Computed values

| Crystal | Space group | Case | Theory | Average volume per atom [Å3/atom] | lab value |
|---|---|---|---|---|---|
| rock-salt ScN | Fm-3m | -0.75% biaxial strain in the (001) plane | DFT-PBE | 11.3 | unstrained ScN (Fm-3m): volume 11.39 Å³/atom (diffraction) |
| ordered Hf0.25Zr0.25Ti0.5O2 | Pmm2 | - | DFT-r2SCAN | 10.5 | - |
| Hf5AlSiC3 | R3m | - | SevenNet-0 (machine-learned potential) | 15.6 | - |
| hexagonal Laves phase Fe2Sc | - | +1% biaxial strain in the (0001) plane | DFT-PBEsol | 13.6 | unstrained Fe2Sc (Fd-3m): volume 14.53 Å³/atom (diffraction) |
| PdZrHfP | P21/m | - | PW91 | 18.1 | - |
| ordered Ge1.5Si1.5N4 | Pm | -1.5% biaxial strain in the (100) plane | SevenNet-l3i5 (machine-learned potential) | 11.4 | - |
| PtNa2O2 | Immm | +2.4% biaxial strain in the (001) plane | DFT-PBE | 14.6 | unstrained PtNa2O2 (Immm): volume 13.71 Å³/atom (diffraction) |
| Mo2Nb | P-3m1 | - | DFT-PBEsol | 16.0 | - |
| VTa2N3 | P-6 | - | LAK | 11.0 | - |
| hexagonal nickel(II) selenide | P63/mmc | - | MACE-MPA-0 (machine-learned potential) | 15.6 | volume 15.51 Å³/atom (diffraction) |
| Sn2PbSrO6 | Pmm2 | - | MACE-MPA-0 (machine-learned potential) | 14.1 | - |
| In2Ga6Se5S3 | P3m1 | -0.75% biaxial strain in the (0001) plane | r²SCAN+D3(BJ) | 24.2 | - |
| WVGe2Si2 | P4/mmm | +1% biaxial strain in the (001) plane | DFT-PBEsol | 13.9 | - |
| bcc iron | - | +3% biaxial strain in the (001) plane | revTPSS | 11.3 | unstrained Fe (Im-3m): volume 11.64 Å³/atom (10 K, diffraction) |
| TiWO5 | Pmn21 | - | DFT-r2SCAN | 13.2 | - |
| ordered Cd0.5Zn0.5Te | P3m1 | -0.75% biaxial strain in the (0001) plane | PBE+D3(BJ) | 30.8 | - |